Pd2Ni3 (R-3m, no. 166) was studied in EAM (force field), where its Hill shear modulus equals 50.86 GPa, its Young's modulus E in the Hill approximation equals 136.8 GPa, its elastic modulus C11 equals 229.2 GPa, its elastic modulus C12 equals 111.6 GPa, its elastic modulus C13 equals 96.81 GPa and its elastic modulus C33 equals 251.1 GPa.

Within DFT-PBEsol, SrCaRu2O6 (I-42m) (at 8 GPa) is found to have a cell volume per atom of 11.1 Å³/atom.

RuNiCuAl (P4mm, no. 99) (-2% [001] uniaxial strain) was studied in DFT-r2SCAN, where its calculated Eg equals 0.00 eV.

Within DFT (LDA), rock-salt ScSb (Fm-3m, no. 225) is found to have a cell volume per atom of 23.8 Å³/atom. Experimentally, it has a volume of 25.05 Å³/atom (diffraction).